ordered Cd0.5Zn0.5Se in P3m1 | PBEsol | mean electron effective mass: 0.07 electron masses
NaLiI6O16 in P-4, +0.8% biaxial strain in the (100) plane | PBE (remark: doubtful: the cell may not be fully relaxed) | energy relative to the unstrained cell: 0.203 meV/atom | mean in-plane stress, positive in tension: 0.272 GPa
Bi2Se in P-3m1 | PBE+D3(BJ) | volume: 30.2 Å³ per atom
BaCaCr2O6 in P4/mmm, -2% (001) biaxial strain | MACE-MPA-0 (machine-learned potential) (remark: not the ground state) | volume: 11.8 Å³ per atom
rock-salt ScSb | LDA | volume: 23.6 Å³ per atom [experiment: volume = 24.87 Å³/atom (diffraction)]
NbWO4 in P21/c | PBE | shortest distance from Nb to its first shell of neighbours: 2.069 Å | longest distance from Nb to its first shell of neighbours: 2.118 Å
Sn3Pb3Si2 in P3m1 | PET-MAD-S 1.6 (machine-learned potential) | bulk modulus: 43 GPa
NaBe2BO3F2 in R32 | PBE (remark: doubtful) | hole mass (harmonic mean over directions): 2.440 m_e
YBiAl2O6 in I-42m | PBE | density: 6.973 g/cm³ | mean distance to the nearest neighbour: 2.007 Å | lattice constant a: 5.298 Å | lattice constant c: 7.600 Å | mean distance from the Bi site to its 4 nearest neighbours: 2.449 Å
ScAlO3 in C2/c | r2SCAN | density: 4.229 g/cm³ | mean distance to the nearest neighbour: 1.908 Å | lattice constant a: 8.802 Å | lattice constant b: 5.143 Å | lattice constant c: 5.093 Å | β of the conventional cell: 125.2 ° [experiment: ScAlO3 (perovskite, Pnma): density = 4.28 g/cm³]
ordered Ge0.25Si0.75O2 in C2 | PBEsol | computed smallest direct gap: 4.766 eV
BaSrLaRuO6 in R3, -3% (0001) biaxial strain | SevenNet-l3i5+D3(BJ) (machine-learned potential) | energy relative to the unstrained cell: 9.879 meV/atom | mean in-plane stress, positive in tension: -2.425 GPa